{"formula": "TiWCu2", "sg": "No. 99", "xc": "DFT (r2SCAN)", "volume [Å³ per atom]": 14}
{"formula": "MnFe2Pd4Ni5", "sg": "No. 25", "case": "+1% (001) biaxial strain", "xc": "DFT-LDA", "density of states within about 0.4 eV of the Fermi level [states/eV per atom]": 1.006, "spin polarisation near the Fermi level [%]": -35.99, "largest spin moment on one atom [μB]": 3.361}
{"formula": "ordered In0.75Al0.125Ga0.125S", "sg": "No. 38", "case": "-2.4% (010) biaxial strain", "xc": "DFT (r2SCAN)", "lattice constant a [Å]": 10.96, "lattice constant b [Å]": 12.06, "lattice constant c [Å]": 6.138, "density [g/cm³]": 4.267, "mean distance to the nearest neighbour [Å]": 2.474, "shortest distance from Ga to its first shell of neighbours [Å]": 2.285}
{"formula": "Ti3S2Se4", "sg": "No. 156", "xc": "DFT-LDA", "density of states within about 0.2 eV of the Fermi level [states/eV per atom]": 0.295}
{"formula": "orthorhombic tridymite (silica)", "sg": "No. 20", "case": "+1.2% (001) biaxial strain", "expt.": "unstrained SiO2 (C2221): volume = 15.08 Å³/atom (diffraction)", "xc": "PBE+D3(BJ)", "volume [Å³ per atom]": 14}
{"formula": "tiemannite (mercury selenide)", "case": "+2.4% (111) biaxial strain", "xc": "DFT-LDA", "energy relative to the unstrained cell [meV/atom]": 9.019, "mean in-plane stress, positive in tension [GPa]": 2.135}
{"formula": "LiMgAuSn", "sg": "F-43m", "xc": "DFT (PBEsol)", "remark": "without LO-TO splitting", "top optical phonon [cm⁻¹]": 303}
{"formula": "B1 indium nitride", "case": "-0.75% (001) biaxial strain", "expt.": "unstrained InN (P63mc): volume = 15.39 Å³/atom (diffraction)", "xc": "DFT-LDA", "volume [Å³ per atom]": 12}
{"formula": "BaCa2PbS", "sg": "No. 123", "xc": "WC", "energy of formation [eV per atom]": -1.1}
{"formula": "ordered InSb0.25P0.75", "sg": "No. 215", "xc": "SevenNet-l3i5 (machine-learned potential)", "Vickers hardness (empirical estimate) [GPa]": 3.993, "longitudinal speed of sound in a polycrystal [km/s]": 4.121, "transverse speed of sound in a polycrystal [km/s]": 2.334, "elastic Debye temperature [K]": 252.1}
{"formula": "AlP", "sg": "P63mc", "case": "on the lattice of AlAs", "xc": "DFT-LDA", "mean distance to the nearest neighbour [Å]": 2.441, "mean distance from the P site to its 4 nearest neighbours [Å]": 2.444}
{"formula": "ordered HfSnS3.5Te0.5", "sg": "No. 8", "case": "under 6 GPa", "xc": "DFT (PBEsol)", "theoretical band gap [eV]": 0.0}
{"formula": "vanadium diselenide", "case": "freestanding sheet, both in-plane lattice constants changed by +0.8%", "xc": "DFT (PBEsol)", "remark": "not the ground state; doubtful", "net moment [μB per atom]": 0.1}
{"formula": "ordered WTe1.75S0.25", "sg": "No. 8", "xc": "HSE06@PBE", "theoretical smallest direct gap [eV]": 1.181}
{"formula": "NiAu", "sg": "No. 12", "case": "(100) plane strained biaxially by -3%, remaining dimensions unchanged", "xc": "DFT (PBE)", "net moment [μB per atom]": 0.2}
{"formula": "zinc-blende tin antimonide", "expt.": "SnSb (Fm-3m): volume = 28.79 Å³/atom (diffraction)", "xc": "PET-OMAD-S (machine-learned potential)", "volume [Å³ per atom]": 39}